Simulation summary

| Compound | Space group | Functional | Volume [Å³ per atom] | experiment |
|---|---|---|---|---|
| tetragonal CuKTe | #129 | PET-OMat-S (machine-learned potential) | 27.6 | CuKTe (P63/mmc): volume 28.57 Å³/atom (diffraction) |